formula, symmetry, system, functional, remark, result, measured
CdZn7S8, P3m1, "P(S) defect (site 3 of 8), 12.5% P doping", PW91+U, doubtful, net spin moment of the cell 0.094 μB; largest spin moment on one atom 0.036 μB, -
delafossite CuInO2, R-3m, "(11-20) facet, slab thickness = 6.7 Å", DFT-PBE, -, electron affinity 4.4 eV, -
Li2AuNiO4, I-4m2, "(100) facet, slab thickness = 6.5 Å", PW91, -, work function 4.8 eV, -
Pb3SnO4, Pm, -, SevenNet-l3i5+D3(BJ) (machine-learned potential), -, energy of formation -1.2 eV per atom, -
Hf2BO, R-3m, -, DFT-PBEsol, -, density of states within about 0.4 eV of the Fermi level 0.291 states/eV per atom, -
GaAl3Sb4, R3m, "(11-20) surface, 11.0 Å film", DFT-PBE, -, calculated band gap 0.6 eV, -
Si2CN4, Aea2, "(100) facet, slab thickness = 5.5 Å", DFT-PBEsol, -, electron affinity 2.9 eV, -
MgAl2TiO6, P-3m1, "Cu(Mg) defect, site fraction 1/4", DFT-PBEsol, "doubtful: the moment doesn't fit the electron count, so bands are partly filled on this k-mesh", calculated widest gap near the Fermi level 0.316 eV; calculated gap between filled and empty levels 0.000 eV, -
MoP4, C2/c, "(010) facet, slab thickness = 11.1 Å", DFT-PBE, -, density of states within about 0.2 eV of the Fermi level 0.500 states/eV per atom, -
TiTaSi2, P-6m2, "(11-20) facet, slab thickness = 7.3 Å", DFT-PBEsol, -, calculated band gap 0.0 eV, -
Sn5Ge11, Pmm2, "Vac(Ge)⁰ defect (site 4 of 7), 32-atom cell, Sn-rich growth conditions", PET-OMat-S (machine-learned potential), -, defect formation energy 1.5 eV, -
Sb8Se5S7, Pm, "neutral H interstitial, 40-atom cell, from the pure elements", r2SCAN+D3(BJ), -, defect formation energy 0.9 eV, -
SnSi3C4, P-43m, "Sn(Si)⁰ defect, 64-atom cell, μi = μi(pure element)", DFT (LDA), -, defect formation energy 2.4 eV, -
ilmenite-type ZnSnO3, -, -, SevenNet-0 (machine-learned potential), -, energy of formation -1.6 eV per atom, -
CuP2, P21/c, "neutral Cu vacancy, 24-atom cell", RPBE, -, calculated widest gap near the Fermi level 0.780 eV; calculated gap between filled and empty levels 0.000 eV, undoped CuP2 (P21/c): band gap 1.51 eV (optical absorption edge at room temperature)
InBP2, R3m, "(11-20) facet, slab thickness = 7.3 Å", r2SCAN+SOC, doubtful: it includes the strain energy of another functional's geometry, surface energy 0.2 J/m², -
orthorhombic PtSi, -, "O(i)⁰ defect, 32-atom cell, Pt-rich growth conditions", DFT-PBEsol, -, defect formation energy -0.3 eV, -
TiMoN, P3m1, -, DFT-PBEsol, -, elastic Debye temperature 616.7 K, -
rock-salt PbTe, Fm-3m, "(110) surface, 13.9 Å film", HSE06@PBE, -, ionization potential 5.1 eV, PbTe (Fm-3m): ionisation energy 5 eV (photoemission threshold)
ScInGaN3, P3m1, -, DFT-PBE, -, hole mass (harmonic mean over directions) 0.649 m_e, -
CdZnTe2, P3m1, "(11-20) facet, slab thickness = 9.0 Å", DFT-PBE, -, surface energy 0.2 J/m², -
ScInN2, R-3m, "Vac(In)⁰ defect, supercell size: 28 atoms", WC, doubtful, net spin moment of the cell 0.271 μB; largest spin moment on one atom 0.039 μB, -
MoRuN2, P6_3/mmc, "(11-20) facet, slab thickness = 4.3 Å", r2SCAN+rVV10, -, density of states within about 0.2 eV of the Fermi level 0.735 states/eV per atom, -
CrOBr, -, sheet, DFT (LDA), -, net moment 1.0 μB per atom, -